With PBEsol, we obtain for W4NbTa3 in P4/mmm (remark: without LO-TO splitting) an ω_max(Γ) of 245 1/cm. Calculations on alpha-oxygen in C2/m with HSE06+D3 (remark: without LO-TO splitting) yield an ω_max(Γ) of 1733 1/cm. Calculations on dimanganese nitride (Mn2N) in P63/mmc ((0001) in-plane biaxial strain of +3.6%) with HSE06 (remark: without LO-TO splitting) yield an ω_max(Γ) of 595 1/cm. Experimentally, ZnO (P63mc) has a highest zone-centre phonon of 551.7 cm⁻¹ (single crystal, 10 K, inelastic neutron scattering). Calculations on zinc oxide (ZnO) in R3m with PBEsol (remark: without LO-TO splitting) yield an ω_max(Γ) of 538 1/cm. Calculations on Hg3Se2Te in C222 with PBEsol (remark: without LO-TO splitting) yield an ω_max(Γ) of 166 1/cm. Calculations on VWRhAg in Pmmm with HSE12 (remark: without LO-TO splitting) yield an ω_max(Γ) of 252 1/cm. Calculations on InGaPSb in P3m1 (+6.75% shear strain between [0001] and [1-100]) with LDA (remark: without LO-TO splitting) yield an ω_max(Γ) of 339 1/cm. Calculations on SnPbSSe in Pmm2 with PBEsol (remark: without LO-TO splitting) yield an ω_max(Γ) of 138 1/cm.